Simulation summary

r2SCAN+D4 run on α-LiH2N (remark: without LO-TO splitting) finished: top zone-centre optical mode = 3511 1/cm [lab value: highest zone-centre phonon 3332 cm⁻¹ (asymmetric N-H stretch)]
SCAN run on EuCo2Al9 (space group P6/mmm), 15 GPa (remark: doubtful) finished: DOS within ~0.4 eV of E_F = 0.431 states/eV per atom, spin polarization near E_F = 62.92 %